W (Im-3m): theory against experiment

Plasma energy
- calculated, OFR2: 7.582 eV
- calculated, the bands' velocities (r2SCAN, with PBEsol's spin-orbit correction): 6.77 eV
- calculated, r2SCAN, from the optical spectrum: 7.52 eV
- calculated, rev-vdW-DF2: 7.747 eV
- calculated, optB86b-vdW: 7.723 eV
- calculated, MS2: 7.598 eV
- calculated, PBE: 7.434 eV
- calculated, r2SCAN: 7.514 eV
- calculated, AM05: 7.773 eV
- calculated, RPBE: 7.276 eV
- calculated, LDA: 8.14 eV
- calculated, PBEsol: 7.771 eV
- calculated, rSCAN: 7.45 eV
- calculated, TM: 7.335 eV
- lab: 6.41 eV (Drude fit by eye to infrared optical constants)

Resistivity at 300 K
- calculated, PBEsol: 5.133 μΩ cm
- calculated, r2SCAN: 5.071 μΩ cm
- calculated, PBEsol + spin-orbit coupling: 5.4 μΩ cm
- calculated, the Boltzmann equation for a metal (on r2SCAN's electron-phonon coupling, with PBEsol's spin-orbit correction): 5.21 μΩ cm
- lab: 5.6 μΩ cm (bulk)
- lab: 5.51 μΩ cm

C44
- calculated, CHGNet 0.3.0 (machine-learned potential): 62.29 GPa
- calculated, r2SCANh: 170 GPa
- calculated, PBEsol: 151.4 GPa
- calculated, PBE0: 182 GPa
- calculated, PBE: 143.6 GPa
- calculated, TPSS: 160 GPa
- calculated, PET-OMAD-S (machine-learned potential): 126.6 GPa
- calculated, optB88-vdW: 137 GPa
- calculated, r2SCAN0: 189 GPa
- calculated, HSE06: 162.2 GPa
- calculated, MACE-MPA-0 (machine-learned potential): 142.7 GPa
- calculated, SCAN: 139.4 GPa
- calculated, r2SCAN: 151.5 GPa
- calculated, LDA: 151.3 GPa
- lab: 151 GPa (bcc, single crystal, 298 K)
- lab: 151.5 GPa (single crystal)
- lab: 160.83 GPa (cubic, single crystal, 297 K)
- lab: 160.7 GPa (single crystal, 298 K)

Grüneisen parameter at 300 K
- calculated, PBE: 1.726
- calculated, r2SCAN: 1.61
- calculated, PBEsol: 1.694
- calculated, PET-OMAD-S (machine-learned potential): 1.828
- lab: 1.62 (bcc, 298 K, from expansion, compressibility and heat capacity)
- lab: 1.55
- lab: 1.6
- lab: 1.54 (293 K)

Cohesive energy
- calculated, r2SCAN+rVV10: 8.4 eV/atom
- calculated, r2SCAN: 7.97 eV/atom
- calculated, PBE: 8.4 eV/atom
- lab: 8.9 eV per atom (0 K)

C11
- calculated, HSE06: 580 GPa
- calculated, revPBE: 503.8 GPa
- calculated, PBE0: 597 GPa
- calculated, rVV10: 508 GPa
- calculated, MACE-MPA-0 (machine-learned potential): 586.7 GPa
- calculated, CHGNet 0.3.0 (machine-learned potential): 321.2 GPa
- calculated, r2SCAN: 555.4 GPa
- calculated, LDA: 570.2 GPa
- calculated, LAK: 536 GPa
- calculated, rSCAN: 567.2 GPa
- calculated, PBEsol+SOC: 535.3 GPa
- calculated, PBE: 514.3 GPa
- calculated, PET-OMat-S (machine-learned potential): 490.4 GPa
- calculated, PBEsol: 547.6 GPa
- lab: 523 GPa (single crystal, 293 K)
- lab: 502 GPa (single crystal, 298 K)
- lab: 533 GPa (bcc)